Relaxed structures from a DFT study of In2O3 (Ia-3) with B on 6.25% of the In sites (1.9×10²¹ cm⁻³); periodic array of neutral dopants, site beside 6 O, at the undoped r2SCAN lattice

They can include metastable forms, forms that only their symmetry keeps from distorting, and reference structures, such as a clean host or a free molecule. Many lattices were held, and may come from another functional.

A doped cell (1 B, 15 In and 24 O atoms), relaxed in r2SCAN on the undoped crystal's lattice:
40
Lattice="-5.0784 5.0784 5.0784 5.0784 -5.0784 5.0784 5.0784 5.0784 -5.0784" pbc="T T T"
In 2.885 5.085 -2.538
O 5.999 1.367 -1.287
O 4.115 3.602 -1.305
O 1.39 1.389 -1.047
O 3.732 6.407 -0.985
In 7.597 2.217 -0.023
In 2.466 2.862 0.029
In 5.091 5.025 -0.018
O 1.457 6.537 1.033
O -1.013 1.414 1.332
O 0.944 3.73 1.339
O 6.317 0.986 1.442
O 3.02 1.167 1.359
O 3.73 4 1.409
O 1.449 -0.684 1.486
O -1.322 6.056 1.457
B 2.061 0.448 2.072
In -0.004 7.601 2.226
In 5.059 2.536 2.3
In 2.182 5.069 2.525
In -0.022 2.573 2.839
In 5.035 -2.483 2.858
O 1.473 0.915 3.267
O -1.318 4.144 3.646
O 3.717 6.006 3.6
O 6.462 -0.932 3.659
O 6.122 3.712 3.782
O 4.268 1.615 3.927
O 1.45 3.668 4.086
O 3.766 -1.447 4.226
In 5.037 0.015 5.026
In 2.606 2.175 5.031
In 5.045 5.1 5.022
In -2.475 2.928 5.113
In 0.038 4.97 5.132
O 1.39 -1.367 6.077
O 3.709 3.753 6.078
O 1.016 1.38 6.29
O -0.854 3.515 6.291
In 2.205 0.018 7.594

A doped cell (In15BO24), relaxed in r2SCAN on the undoped crystal's lattice:
{"group": "R3", "cell": {"a": 14.364, "c": 8.796}, "sites": [["B", "3a", 0, 0, 0.1185], ["In", "9b", 0.0165, 0.7802, 0.0196], ["In", "9b", 0.0722, 0.1803, 0.6457], ["In", "9b", 0.1023, 0.43, 0.6334], ["In", "9b", 0.1654, 0.8307, 0.3347], ["In", "9b", 0.1762, 0.1054, 0.3607], ["O", "9b", 0.0067, 0.4799, 0.7591], ["O", "9b", 0.0576, 0.3887, 0.3925], ["O", "9b", 0.0642, 0.1676, 0.3977], ["O", "9b", 0.0673, 0.6704, 0.926], ["O", "9b", 0.0829, 0.9124, 0.8758], ["O", "9b", 0.1131, 0.0594, 0.1274], ["O", "9b", 0.1564, 0.8031, 0.5853], ["O", "9b", 0.1642, 0.1021, 0.6096]]}
